First-principles data

With PBEsol+D3, we obtain for a (010)-oriented monoclinic Cs₂SrSn₂Se₄ surface (No. 12) (6.3 Å thick film) (remark: doubtful: the cells may differ in a second way, such as a distortion that only some of them made, so their differences needn't come from the stated change) an E_vac − E_CBM of 2.7 eV.
Calculations on Se substituting for Sb (next to 4 Ga) in GaAlAsSb (P3m1) (1 in 9) with MS1 (remark: doubtful: it includes the strain energy of another functional's geometry) yield an energy of substitution of 0.1 eV.
With r2SCAN+D3(BJ), we obtain for a Bi atom occupying a S lattice site (site 4 of 4) in triclinic ordered Cd₀.₈Hg₀.₂S₀.₈Se₀.₂ (No. 1) (1 in every 12 substituted) a net magnetic moment of the simulation cell (spin only) of 1 Bohr magnetons and a maximum site-projected spin moment of 0.267 Bohr magnetons.
With PBEsol, we obtain for a (100)-oriented tetragonal ordered In₀.₈Ga₀.₂P₀.₈As₀.₂ surface (No. 119) (8.2 Å thick film) a calculated lowest direct band-gap energy E_dir of 1.079 eV.
With PET-OMAD-S (machine-learned potential), we obtain for tetragonal PtPd₈ (No. 139) (remark: without LO-TO splitting) a highest phonon wavenumber at q = 0 (without LO–TO splitting) of 201 cm⁻¹.
With BEEF-vdW, we obtain for a (010)-oriented monoclinic MgHgZnTe₃ surface (No. 8) (4.5 Å thick film) an E_vac − E_VBM of 5.6 eV.
Calculations on triclinic AgNiSO₄F (No. 2) with AM05 yield a maximum site-projected spin moment of 1.579 Bohr magnetons.
Calculations on a 2D form of rhombohedral Sn₂Te₂Se (No. 166) (thickness 1 layer) with rVV10 (remark: doubtful: the k-mesh, or the interpolation on it, may be too coarse) yield a density of states N(E) averaged over approximately EF ± 0.2 eV of 0.586 states/eV per atom.
With r²SCAN, we obtain for monoclinic Sr₂SnRuO₆ (No. 12) a magnetic moment per atom of 0.2 μ_B/atom.
With r2SCAN+SOC, we obtain for Hg substituting for Ga in Zr6GaBi (Pm-3) (1 in 4) a density of states N(E) averaged over approximately EF ± 0.4 eV of 1.105 states/eV per atom.
With r2SCAN+rVV10, we obtain for a neutral K vacancy (site 2 of 2) in K2InBiCl6 (R3) (30-atom cell) (remark: doubtful: the moment doesn't fit the electron count, so bands are partly filled on this k-mesh) a calculated largest energy gap near the Fermi level of 0.945 eV and a calculated E_LUMO − E_HOMO of 0.000 eV.
With MACE-MPA-0 (machine-learned potential), we obtain for orthorhombic Sc₃AlO₆ (No. 36) a ΔEf of -3.5 eV/atom.
With PBEsol, we obtain for monoclinic Mn₂CoIrNi₅ (No. 8) a magnetic moment per atom of 1.0 μ_B/atom.
Calculations on an In atom occupying a Pb lattice site (site 1 of 2) in rhombohedral LiScPb₂O₆ (No. 146) (25% In doping) with r²SCAN yield a net magnetic moment of the simulation cell (spin only) of 1 Bohr magnetons and a maximum site-projected spin moment of 0.286 Bohr magnetons.
Calculations on a Pb atom occupying an In lattice site in tetragonal TaRu₂In (No. 123) (1 in every 8 substituted) with HSE06 (remark: doubtful: it includes the strain energy of another functional's geometry) yield an energy of substitution of 2.0 eV.
Calculations on tetragonal Ti₂VIr₃ (No. 123) with PET-OMAD-S (machine-learned potential) yield a bulk modulus K of 244 GPa.
Calculations on a neutral vacancy on the Sr sublattice in tetragonal lithium strontium orthosilicate (Li₂SrSiO₄) (No. 121) (periodic cell with 32 atoms) with PBEsol yield a net magnetic moment of the simulation cell (spin only) of 2 Bohr magnetons and a maximum site-projected spin moment of 0.162 Bohr magnetons.
With HSE06, we obtain for a (112̄0)-oriented trigonal FeCo₄Ni surface (No. 156) (6.1 Å thick film) (remark: doubtful: the cells may differ in a second way, such as a distortion that only some of them made, so their differences needn't come from the stated change) a magnetic moment per atom of 2.0 μ_B/atom.
With PBEsol, we obtain for an Ag atom occupying a Pd lattice site (site 3 of 3) in tetragonal Sr₂Pd₄Sn₃As (No. 115) (1 in every 16 substituted) a density of states N(E) averaged over approximately EF ± 0.4 eV of 0.481 states/eV per atom.
With r²SCAN, we obtain for a (110)-oriented tetragonal Mg₅Rh₄Pd surface (No. 123) (4.4 Å thick film) an E_surf of 1.6 J/m2.
With r²SCAN, we obtain for a Ni atom occupying a Zn lattice site in tetragonal Ir₃ZnGa₂ (No. 123) (1 in every 4 substituted) a density of states N(E) averaged over approximately EF ± 0.4 eV of 0.253 states/eV per atom, a degree of spin polarisation around EF of -19.32 %, a net magnetic moment of the simulation cell (spin only) of 1.615 Bohr magnetons and a maximum site-projected spin moment of 1.050 Bohr magnetons.
Experiment gives bulk CaTiO3 (orthorhombic perovskite, Pnma) a smallest direct gap of 3.5 eV (Gamma-Gamma, approximate). Calculations on a (001)-oriented orthorhombic calcium titanate surface (5.3 Å thick film) with LDA yield a calculated lowest direct band-gap energy E_dir of 3.001 eV.
With MS0, we obtain for a neutral vacancy on the Zn sublattice (site 6 of 7) in triclinic ordered Mg₀.₁₂₅Zn₀.₈₇₅S₀.₈₇₅Te₀.₁₂₅ (No. 1) (periodic cell with 32 atoms) (remark: doubtful: the moment doesn't fit the electron count, so bands are partly filled on this k-mesh) a calculated largest energy gap near the Fermi level of 1.962 eV and a calculated E_LUMO − E_HOMO of 0.000 eV.
With BEEF-vdW, we obtain for a (001)-oriented orthorhombic Sc₃MnC₃ surface (No. 63) (11.7 Å thick film) a vacuum work function of 3.8 eV.
Calculations on orthorhombic TaMo₂ReSe₈ (No. 25) with r2SCAN+D3(BJ) yield a ΔEf of -0.7 eV/atom.
With PBEsol+U, we obtain for a (010)-oriented surface of monoclinic potassium tetrafluoromanganate(III) (KMnF₄) (No. 14) (11.5 Å thick film) (remark: doubtful: it includes the strain energy of another functional's geometry) an E_surf of 0.4 J/m2.
With mTASK, we obtain for a (110)-oriented orthorhombic YWC₂ surface (No. 62) (5.8 Å thick film) a vacuum work function of 3.1 eV.
When CeCu2Si2 (I4/mmm) is measured, the volume is 16.59 Å³/atom (198 K, diffraction). Calculations on tetragonal CeCu₂Si₂ (No. 139) with PBEsol yield a volume per atom of 16 Å3/atom.
Calculations on a sheet of LaOAt (P4/nmm) (2 layers) with HSE06+D3 yield a cleavage energy Ecl of 0.2 J/m2.
Calculations on V substituting for Mn in Hf2MnFeIr2Al2 (P-4m2) (1 in 4) with PBEsol (remark: doubtful) yield an energy of substitution of 0.2 eV.
Calculations on orthorhombic SrRh₂Ga₂ (No. 67) with r²SCAN yield a length of lattice vector a of 6.174 Å, a unit cell dimension b of 6.179 Å and a unit-cell edge length c of 9.955 Å.
With LDA, we obtain for a Mo atom occupying a vanadium lattice site in orthorhombic MgVO₃ (No. 63) (1 in every 6 substituted) (remark: doubtful: it includes the strain energy of another functional's geometry) an energy of substitution of 2.9 eV.